Benchmark for 21R-SiC (R3m)

Longitudinal speed of sound: expt.: 13270 m/s, or 13.27 km/s (21R, 300 K) | calculated: Tersoff (force field) 12.05 km/s; non-SCC DFTB (tight binding) 11.89 km/s; SevenNet-l3i5 (machine-learned potential) 10.82 km/s; PBE 12.05 km/s
Lattice constant a: expt.: 3.08 Å (21R); 3.073 Å (21R) | calculated: PBE 3.095 Å; LDA 3.059 Å; PBEsol 3.081 Å; HSE06 3.074 Å; r2SCAN 3.078 Å
Band gap: expt.: 2.86 eV (21R, 4.2 K, indirect, exciton gap (exciton binding energy not added)); 2.85 eV (21-layer polytype, optical) | calculated: TPSS 1.82 eV; rev-vdW-DF2 1.89 eV; HISS 3.26 eV; r2SCAN 2.22 eV; DD-r²SCANH 3.10 eV; vdW-DF-C09 1.81 eV; MS2 2.16 eV; HSE06 2.76 eV; PBEsol 1.74 eV; mBJ 2.80 eV; r²SCAN+D4 2.22 eV; PBE 1.86 eV; rVV10 2.06 eV; LAK 2.66 eV
Lattice constant c: expt.: 52.89 Å (21R); 52.78 Å (21R) | calculated: HSE06 52.77 Å; LDA 52.52 Å; PBE 53.14 Å; r2SCAN 52.85 Å; PBEsol 52.89 Å